Simulation summary

DFT (r2SCAN) predicts that SrRuSn3 (space group I4mm) has a volume per atom of 26.0 Å³/atom.
DFT-PBEsol gives Zn2BeCaS4 (space group I-42m, No. 121) a volume per atom of 19.7 Å³/atom.
DFT-PBEsol gives Sn2Cu5S7 (space group C2) a volume per atom of 19.2 Å³/atom. Measurements on Sn2Cu5S7 (C2) find a volume of 19.59 Å³/atom (293 K, diffraction).
mBEEF gives FePd2Co2 (space group I4mm, No. 107) (remark: doubtful: it relaxed to a cell whose proportions differ from the given one's by over 8%) a volume per atom of 12.8 Å³/atom.
vdW-DF gives NbRuIrCu (space group Pmmm) (+1.2% biaxial strain in the (001) plane) a volume per atom of 15.2 Å³/atom.
DFT-PBEsol predicts that Ni4PtCoMn4 (space group P4/m, No. 83) (+3% biaxial strain in the (001) plane) (remark: not the ground state) has a volume per atom of 11.9 Å³/atom.
DFT (LDA) gives double perovskite La2MgGeO6 a volume per atom of 11.3 Å³/atom.
r²SCAN+D3(BJ) gives MoZrSe4 (space group Cm, No. 8) a volume per atom of 22.4 Å³/atom.